Simulation summary

1. wurtzite GaN (P6₃mc): PET-OMat-S (machine-learned potential) (remark: without LO-TO splitting) highest zone-center phonon frequency 669 cm-1; vs measured: highest zone-centre phonon = 692 cm⁻¹ (300 K, inelastic x-ray scattering)
2. hexagonal CdSe (P6₃mc), cell parameters taken from CdS: BLYP theoretical smallest direct gap 0.632 eV; vs measured: unstrained CdSe (hexagonal, P63mc): band gap = 1.75 eV (293 K)
3. SiGe5N8 (Pm), +1.6% biaxial strain in the (001) plane: r²SCAN volume 12.2 Å³/atom
4. Ge4SSe3 (Pm): rev-vdW-DF2 hole mass (harmonic mean over directions) 0.539 m_e
5. monoclinic ordered K₀.₅Na₀.₅H₂N (Pm): AM05 theoretical smallest direct gap 2.147 eV
6. orthorhombic Fe₂CoAg (Pmmm): GGA-PBEsol net magnetic moment 1.69 μB/atom
7. alpha-MnTe (P63/mmc): DFT-LDA (remark: doubtful) density of states within about 0.2 eV of the Fermi level 0.282 states/eV per atom
8. monoclinic ordered Mg₀.₂₅Cd₀.₅Zn₀.₂₅O (Pm), (100) biaxial strain, ε = -0.8%: HSE06@PBE theoretical band gap 1.98 eV